Simulation summary

Formula	Symmetry	Case	Method	Volume [Å³ per atom]	measured
Ba2NdNbO6	C2/m	-	SevenNet-0 (machine-learned potential)	16	volume = 15.69 Å³/atom (diffraction)
monoclinic Ti4Nb4C5	Cm, #8	+1.2% biaxial strain in the (001) plane	DFT (PBE)	13	-